Computed values

silicon(IV) oxide (P6222), -3% biaxial strain in the (10-10) plane; HSE06@PBE; calculated minimum direct energy gap: 7.732 eV [experiment: unstrained SiO2 (P42/mnm): optical gap 8.75 eV (single crystal, 290 K, optical absorption threshold)]
Y3AlN4 (P3m1); GW (G₀W₀@PBE); calculated minimum direct energy gap: 2.930 eV
ScPbPI2 (P-6m2); LDA; calculated minimum direct energy gap: 0.873 eV
ordered Cd0.5Zn0.5Te (P-4m2), -1.6% uniaxial strain along [001]; PBEsol+D3(BJ); calculated minimum direct energy gap: 1.169 eV
ordered ZnS0.5Se0.5 (P3m1); HSE06@PBE; calculated minimum direct energy gap: 2.483 eV
ordered Ba0.5Ca0.5F2 (P4/mmm), +1% biaxial strain in the (001) plane; HSE06@PBE; calculated minimum direct energy gap: 8.574 eV
strontium dihydride (Fm-3m); PBE+U; calculated minimum direct energy gap: 2.919 eV
Pb2SnTiO6 (P4/mmm); WC; calculated minimum direct energy gap: 2.287 eV
ordered Ga0.5Al0.5As0.5Sb0.5 (R3m), +1% uniaxial strain along [0001]; PBEsol; calculated minimum direct energy gap: 0.334 eV
ordered LaGa0.5Al0.5O3 (R-3); TPSS; calculated minimum direct energy gap: 4.463 eV
wurtzite cadmium(II) selenide (P63mc); PW91; calculated minimum direct energy gap: 0.615 eV [experiment: band gap 1.74 eV (hexagonal)]
TiPBr (P3m1), -1.5% biaxial strain in the (0001) plane; PBE+D3(BJ); calculated minimum direct energy gap: 1.145 eV